Computed values

compound	symmetry	system	lab value	functional	remark	result
Mg2TiMnO6	No. 123	-	-	GGA-PBE	not the ground state	total magnetic moment per atom 0.31 Bohr magnetons per atom
Hf3SnO8	No. 115	at 6 gigapascals	-	GGA-PBEsol	-	reciprocal of the direction-averaged inverse hole effective mass 1.467 m₀
HfTi2Ta3N6	Pmm2	-0.75% uniaxial strain along [001]	-	AM05	-	DOS within ~0.4 eV of E_F 0.415 states/eV per atom
B2 YZn	Pm-3m	-	formation enthalpy = -89.7 kJ/mol (give or take 0.023, extrapolated from higher temperatures, at 298 K, from the vapour pressure of zinc)	GGA-PBE	-	ΔE_f -0.36 eV atom⁻¹
rock-salt ScP	No. 225	at 8 gigapascals	-	GGA-PBEsol	without LO-TO splitting	highest Γ-point phonon frequency 366 cm⁻¹
Ce2CoAgIn	No. 26	+2% biaxial strain parallel to (100), zero out-of-plane strain	-	MACE-MPA-0 (machine-learned potential)	-	strain energy E_s 7.590 meV per atom; mean in-plane stress σ_∥ (positive = tensile) 2.506 GPa
Sr2LaNbO6	P4/mmm	-	-	WC	doubtful: it includes the strain energy of another functional's geometry	ΔE_f -2.73 eV atom⁻¹
Zn6SeS2Te3	No. 157	(0001) in-plane biaxial strain of -0.8%	-	Stillinger-Weber (force field)	-	strain energy E_s 2.050 meV per atom; mean in-plane stress σ_∥ (positive = tensile) -1.655 GPa
GaS	-	sheet, -1.2% biaxial strain in its plane	-	RPBE	without LO-TO splitting	highest Γ-point phonon frequency 357 cm⁻¹
RuFe3Si4	No. 146	-	-	GGA-PBEsol	-	ΔE_f -0.60 eV atom⁻¹
LiGaTe2	P4/mmm	-	-	MACE-MPA-0 (machine-learned potential)	-	ΔE_f -0.31 eV atom⁻¹
Si2GeO6	No. 21	-2.4% biaxial strain parallel to (001), zero out-of-plane strain	-	PBE0@PBE	-	calculated direct gap E_g,dir 7.530 eV